{"formula": "TiGaAl₂", "sg": "I4/mmm", "xc": "PET-OMat-S (machine-learned potential)", "lowest optical phonon at the zone centre (negative if imaginary) [cm⁻¹]": 140.3}
{"formula": "stannite Cu₂HgSiTe₄", "sg": "I4̄2m", "case": "ε = +1.6% along [100], all other strain components zero", "xc": "GGA-PBEsol", "lowest optical phonon at the zone centre (negative if imaginary) [cm⁻¹]": 36.69}
{"formula": "chalcostibite CuSbS2", "sg": "Pnma", "case": "-1.5% biaxial strain in the (001) plane", "measured": "unstrained CuSbS2 (Pnma): thermal conductivity 1.5 W/(m K) (300 K)", "xc": "r²SCAN", "lowest optical phonon at the zone centre (negative if imaginary) [cm⁻¹]": 34.66, "mean lattice thermal conductivity at 300 K [W/(m K)]": 3.393, "mean lattice thermal conductivity at 300 K with a single isotope of each element [W/(m K)]": 3.404}
{"formula": "YMoGe", "sg": "P4/nmm", "case": "at the lattice parameters of YTaGe", "xc": "HSE", "remark": "doubtful", "lowest optical phonon at the zone centre (negative if imaginary) [cm⁻¹]": 63.52}